Formula; Symmetry; System; Theory; Remark; Result; experiment
Ag₄In₄Se₅S₃; P1, #1; +2% (001) biaxial strain; HSE06 hybrid DFT; -; "calculated minimum direct band gap 1.262 eV; E(ε) − E(0) 4.715 meV atom⁻¹; direction-averaged in-plane stress σ_ip (positive for tension) 1.430 GPa"; -
YScCu₂Te₄; P2/m, #10; -; HSE06 hybrid DFT; -; "calculated minimum direct band gap 1.212 eV; median of the optical transition energies 3.905 eV"; -
C₂H₂Cl₄; P2₁/c, #14; -; HSE06+D3(BJ); -; "calculated minimum direct band gap 6.900 eV; directional harmonic mean hole mass ⟨1/m_h*⟩⁻¹ 3.316 mₑ"; -
AsNS₂Cl₆; Immm, #71; with the lattice vectors of SbNS₂Cl₆; HSE06+D3; -; "calculated minimum direct band gap 2.443 eV; directional harmonic mean hole mass ⟨1/m_h*⟩⁻¹ 1.926 mₑ"; -
C₈H₂₀Cu₂I₂N₄S₄; P1̄, #2; -0.75% (010) biaxial strain; DFT-LDA; -; calculated minimum direct band gap 2.068 eV; -
LiAgIn2Se4; I-4; +2% biaxial strain in the (100) plane; DFT-LDA; -; calculated minimum direct band gap 0.613 eV; -
Ba₃Sc₄O₉; R3̄, #148; -; r2SCAN meta-GGA; -; calculated minimum direct band gap 4.212 eV; -
YbYO₄; Cm, #8; -; r2SCAN meta-GGA; 4f levels left out; calculated minimum direct band gap 4.415 eV; -
Cd3HgS4; Pmm2; -; HSE06 hybrid DFT; -; "calculated minimum direct band gap 1.620 eV; directional harmonic mean hole mass ⟨1/m_h*⟩⁻¹ 0.326 mₑ"; -
SrZrTeO₆; P312, #149; -; HSE06 hybrid DFT; -; "calculated minimum direct band gap 4.714 eV; median of the optical transition energies 11.23 eV"; -
Ca₄MgTe₄S; Immm, #71; -; GW (G0W0@r²SCAN); -; calculated minimum direct band gap 3.226 eV; -
tungsten(IV) selenide; P6̄m2, #187; -; evGW@r²SCAN; -; calculated minimum direct band gap 2.354 eV; WSe2 (P63/mmc): smallest direct gap = 1.69 eV (0 K, reflectance of the A exciton)